{"formula": "TlInSe", "sg": "C2/m, #12", "case": "+1% equibiaxial strain in (001)", "xc": "GGA-PBEsol", "electronic DOS in a window of about ±0.2 eV centered on the Fermi energy [states/eV per atom]": 0.249, "strain energy [meV per atom]": 0.269, "mean in-plane stress (negative in compression) [GPa]": 0.239}
{"formula": "Ta3Nb2CrC6", "sg": "P3m1, #156", "case": "ε_[1-100] = -3%, uniaxial", "xc": "GGA-PBEsol", "average volume per atom [A^3/atom]": 10}
{"formula": "Sr3Mg2Cu2As4", "sg": "P-3m1, #164", "xc": "BEEF-vdW", "hole conductivity effective mass (directional harmonic mean) [m₀]": 0.091}
{"formula": "hexagonal close-packed Ni", "case": "-2% equibiaxial strain in (10-10)", "xc": "LDA (VWN)", "computed VBM–CBM gap [eV]": 0.0, "measured": "unstrained Ni (Fm-3m): band gap = 0 eV (a metal, no gap)"}